Crystal	Space group	System	Theory	Remark	Result	experiment
lanthanum rhodium palladium boride (LaRh2PdB)	P4/mmm	-	HSE12	-	average volume per atom 15.5 Å³/atom	-
rubidium tin hydride (RbSnH)	P21/m	-	hybrid DFT (HSE06)	-	ΔH_f -0.20 eV/atom	-
ordered Ba0.5Sr0.5HfO3	R3	-	DD-r2SCANH	-	calculated electronic band gap 7.30 eV	-
PbCdSnS3	P3m1	-0.75% biaxial strain in the (0001) plane	HISS	-	calculated lowest direct bandgap 1.131 eV; strain-induced change in total energy 0.906 meV per atom; average in-plane stress (tensile positive) -0.830 GPa	-
titanium hafnium antimonide (Ti2HfSb)	P4/mmm	-	hybrid DFT (HSE06)	doubtful: it includes the strain energy of another functional's geometry	ΔH_f -0.36 eV/atom	-
B2NP	Pmn21	-	GFN1-xTB (tight binding)	doubtful	average electron effective mass 1.65 mₑ	-
FrI2K2ORb	I4mm	-	DFT (PBEsol)	-	Voigt–Reuss–Hill shear modulus 5.27 GPa; Young's modulus E in the Hill approximation 13.88 GPa; elastic stiffness constant C11 27.58 GPa; elastic stiffness constant C12 11.28 GPa; elastic stiffness constant C13 4.74 GPa	-
lead gallium aluminum oxide (PbGaAlO4)	P4/nbm	-	MACE-MPA-0 (machine-learned potential)	-	ΔH_f -2.02 eV/atom	-
zirconium niobium aluminum carbide (ZrNb3Al2C2)	P3m1	-	PET-OMAD-S (machine-learned potential)	-	ΔH_f -0.61 eV/atom	-
Pt-Ni-Ga compound Pt2NiGa	P4/mmm	-	DFT (LDA)	-	average volume per atom 13.3 Å³/atom	-
ZrPt2Ni	P4/mmm	-	DFT (PBEsol)	-	density of states within about 0.4 eV of the Fermi energy 0.391 states/eV per atom; ω_max(Γ) of the simulation cell 223.8 cm⁻¹	-
ordered BaZn2Al0.5Ga0.5Ge	Amm2	-	DFT (PBEsol)	-	calculated electronic band gap 0.00 eV	-
AcCuSeO6	P312	on the lattice of AcCuTeO6	DFT (r2SCAN)	doubtful: two programs disagree under PBEsol	magnetic moment per atom 0.22 μB per atom	-
F2SeSr2	I4/mmm	-	DFT (PBEsol)	-	calculated electronic band gap 3.04 eV	-
cadmium yttrium bismuth oxide (Cd2YBiO6)	R3	-	PET-OMat-S (machine-learned potential)	-	elastic stiffness constant C44 54.55 GPa; Hill-averaged Poisson ratio 0.319; polycrystalline P-wave velocity 5.241 km s⁻¹; transverse wave speed c_T in a polycrystalline solid 2.701 km s⁻¹; Θ_D (elastic) 369.5 K	-
anticotunnite dilithium sulfide	-	-	DFT (r2SCAN)	-	ε_s 13.9	-
sodium silver chloride (Na4AgCl5)	R-3m	-	DFT (r2SCAN)	-	lowest optical phonon frequency at Γ (imaginary shown as negative) 47.30 cm⁻¹; average electronic part of the relative permittivity 2.708; long-wavelength index of refraction (isotropic average) 1.646; signed birefringence (n_ε − n_ω) -0.032	-
Nb-Mo-Co-Ru compound Nb6Mo4CoRu	I4/mmm	-	hybrid DFT (HSE06)	-	ΔH_f -0.21 eV/atom	-
gold zinc aluminum telluride (AuZn2AlTe4)	I-42m	-	hybrid DFT (HSE06)	without LO-TO splitting	ω_max(Γ) 314 cm⁻¹	-
B2 ruthenium monoaluminide	Pm-3m	[111] axis strained uniaxially by -3%	DFT (PBEsol)	-	average volume per atom 13.0 Å³/atom	unstrained RuAl (Pm-3m): volume = 13.39 Å³/atom (diffraction)
dititanium nitride (Ti2N)	P-3m1	lattice fixed to that of Hf2N	HSE12s	-	density of states within about 0.2 eV of the Fermi energy 0.588 states/eV per atom; ⟨v_F⟩ 3.241 10⁵ m/s	-
IrRhAgGa	F-43m	on the lattice of IrRhZnGa	hybrid DFT (HSE06)	without LO-TO splitting	ω_max(Γ) 259 cm⁻¹	-
Ta-Cu-Al compound TaCu2Al	Fm-3m	-	vdW-DF3-opt2	-	K_0 171 GPa	-
white tin (elemental tin)	-	+3% strain along the [110] axis, no transverse cell relaxation	DFT (r2SCAN)	-	density of states within about 0.2 eV of the Fermi energy 0.464 states/eV per atom; ⟨v_F⟩ 13.06 10⁵ m/s; isotropically averaged Drude plasma energy 8.887 eV; (ρλ)_avg over directions 8.876 10⁻¹⁶ Ω m²; strain-induced change in total energy 6.399 meV per atom; σ_uniaxial (tensile > 0) 2.350 GPa	-
As5BIn4	R3m	-	DFT (PBEsol)	-	density of states within about 0.2 eV of the Fermi energy 0.055 states/eV per atom; Voigt–Reuss–Hill shear modulus 23.44 GPa; Young's modulus E in the Hill approximation 62.34 GPa; elastic stiffness constant C11 85.12 GPa; elastic stiffness constant C12 50.22 GPa; elastic stiffness constant C13 38.08 GPa	-
LiNi2Si	Fm-3m	-	r2SCAN-L	-	ΔH_f -0.45 eV/atom	-
ordered In0.2Al0.8Sb0.2As0.8	R3m	-	PET-OMAD-S (machine-learned potential)	-	average volume per atom 25.1 Å³/atom	-
ordered Cd0.4Zn0.6S0.2Se0.8	R3m	ε_biax = -4.5% in the (11-20) plane	HISS	-	calculated lowest direct bandgap 2.295 eV; strain-induced change in total energy 34.53 meV per atom; average in-plane stress (tensile positive) -5.018 GPa	-
CdMg3O4	P-4m2	-	PBEsol+SOC	doubtful	hole effective mass (harmonic mean over directions) 1.208 mₑ	-
tantalum vanadium nitride (Ta4VN5)	P-6m2	-	OFR2	-	density of states within about 0.2 eV of the Fermi energy 0.049 states/eV per atom	-
TiSiO4	I-4m2	-	SCAN	doubtful	average electron effective mass 3.88 mₑ	-
yttrium gallium silicide (Y2GaSi2)	P4/mbm	-	DFT (PBEsol)	without LO-TO splitting	ω_max(Γ) 421 cm⁻¹	-